Simulation summary

chalcopyrite ZnSnSb2, Te dopant on a Sb site (Te_{Sb}), substituted fraction x = 1/16 by DFT (LDA) (remark: doubtful: it includes the strain energy of another functional's geometry) → substitution energy -0.03 eV
W2MoS6 [Cm, no. 8] by PBE+D3(BJ) → lattice parameter a 12.17 Å, cell length b 3.155 Å, lattice constant c 9.451 Å, ρ 6.998 g cm⁻³, average nearest-neighbor distance ⟨dNN⟩ 2.403 Å, cell angle beta (conventional cell) 120.9 deg
InGaAsBi [R3m, no. 160], neutral Bi-on-As antisite defect (Bi_{As}), 28-atom supercell by AM05 → theoretical HOMO-LUMO energy gap ΔEHL 0.000 eV
PtCu5 [Cmmm], (010) surface, 21.5 Å film by DFT-r2SCAN → workfunction 4.52 eV
LaNiGa2 [Cmmm, no. 65], (1 0 0) surface, 8.5 Å thick film by DFT-r2SCAN (remark: doubtful: it includes the strain energy of another functional's geometry) → surface energy per unit area 1.30 J/m²
α-Zr, (11-20) surface, 8.0 Å thick film by r2SCAN+rVV10 → density of electronic states g(E) within roughly 0.4 eV on either side of the Fermi level 1.189 states/eV per atom
ScBi2SbTe6, sheet by WC (remark: doubtful) → electron affinity χ 4.03 eV
zinc-blende AlP by DFT-r2SCAN → V/N 20.5 Å^3/atom
CoPdGeSi [P4mm, no. 99] by DFT-PBE → V/N 13.7 Å^3/atom
TiAu4 [C2/m, no. 12], Nb dopant on a Ti site (Nb_{Ti}), substituted fraction x = 1/6 by DFT-PBE → substitution energy 1.35 eV
TaNbC [P3m1, no. 156], neutral vacancy on the Nb sublattice (V_{Nb}), 27-atom host supercell, chemical potentials taken from the elemental phases by PET-OMat-S (machine-learned potential) → E_form 4.20 eV
LaS [I4/mmm, no. 139] by PET-OMAD-S (machine-learned potential) → max. Γ phonon freq. (computed cell) 236.2 1/cm
SnPb2CdZnSe5 [Cm] by AM05 (remark: doubtful: it includes the strain energy of another functional's geometry) → excess enthalpy over a mechanical mixture of Cm Pb3CdZnSe5 and Cm Sn3CdZnSe5 3.438 meV/atom
GdZnSi [P-6m2, no. 187], (11-20) surface, 4.1 Å thick film by DFT-PBEsol → theoretical band gap 0.00 eV
Bi2Te3 [R-3m, no. 166] by PET-MAD-S 1.6+D3(BJ) (machine-learned potential) → G_Hill 15.73 GPa, E_VRH 39.80 GPa, elastic stiffness coefficient c11 56.45 GPa, elastic stiffness coefficient c12 16.78 GPa, elastic stiffness coefficient c13 19.10 GPa, elastic stiffness coefficient c33 36.06 GPa; vs experiment: shear modulus = 18 GPa (polycrystal, 300 K, resonant ultrasound), Young's modulus = 47 GPa (polycrystal, 300 K, resonant ultrasound), C11 = 68.47 GPa (single crystal, 300 K, sound velocity), C12 = 21.8 GPa (280 K, ultrasound), C13 = 27.04 GPa (single crystal, 300 K), C33 = 47.68 GPa (single crystal, 300 K, sound velocity)
GeSi2N4 [I-42d, no. 122], Al dopant on a Si site (Al_{Si}), substituted fraction x = 1/8 by DFT-PBE → total spin magnetic moment of the cell 1 Bohr magnetons, largest local spin magnetic moment μ_spin 0.120 Bohr magnetons